Compound & Space group & System & Method & Result & experiment \\
\hline
Ca2AgSi3 & Fmmm & (010) surface & r²SCAN & WF 2.01 eV & - \\
Be2ZnS3 & No. 9 & - & HSE06 with spin-orbit coupling where it matters, at 300 K & HSE06 hole DOS mass 1.09 m_e & - \\
Al4HfC4 & No. 164 & - & Ziman's formula (on r2SCAN's electron-phonon coupling, with PBEsol's spin-orbit correction) & temperature coefficient of the phonon-limited resistivity at 300 K 0.466 % per K & - \\
AlPtMn & No. 189 & - & r²SCAN & V/N 15.2 A^3/atom & - \\
NiSr2Si & No. 59 & - & Meep, on r2SCAN & wire-grid polarizer extinction ratio at 365 nm 20.9 dB; wire-grid transmittance T at λ = 365 nm 66 % & - \\
Bi12O20P & No. 197 & - & r2SCAN, intrinsic part, bands filled at 300 K & SHC for spin along the spin-current direction (r2SCAN) 7 ħ/e S/cm; r2SCAN SHC 80 ħ/e S/cm & - \\
Sn6SiO8 & No. 186 & - & r²SCAN & V/N 18.3 A^3/atom & volume 18.77 Å³/atom (diffraction) \\
Fe2Zn3 & I4/mmm & - & r2SCAN+rVV10 & ΔE_f -0.01 eV/atom & - \\
SnTe & Pnma & - & HSE06 & calculated min. direct gap 0.73 eV & SnTe (rock-salt, Fm-3m): band gap 0.3 eV (0 K, direct) \\
Cs2SnSe3 & C2/m & - & AMSET without the carriers' screening of phonons (r2SCAN's bands fitted to HSE06's, with spin-orbit coupling) & n-type carrier mobility at 900 K computed with AMSET 1 cm²/Vs; maximum n-type power factor at 900 K (AMSET) 1.2 μW/(cm K²); Seebeck coefficient calculated with AMSET at 900 K and an electron concentration of 10¹⁹ cm⁻³ -486 μV K⁻¹; maximum figure of merit zT under electron doping at 900 K using an assumed lattice thermal conductivity 0.11; electron drift mobility along the second-best axis at T = 900 K from AMSET 1 cm²/Vs; polar optical phonon scattering rate of electrons in the pure crystal at 900 K 1227.6 per ps & - \\
Zn3Rb2SiP4 & No. 72 & (001) slab & r2SCAN+rVV10 & ionization potential 1.75 eV & - \\
Mo2WO6 & No. 14 & - & r2SCANh & ΔE_f -2.08 eV/atom & - \\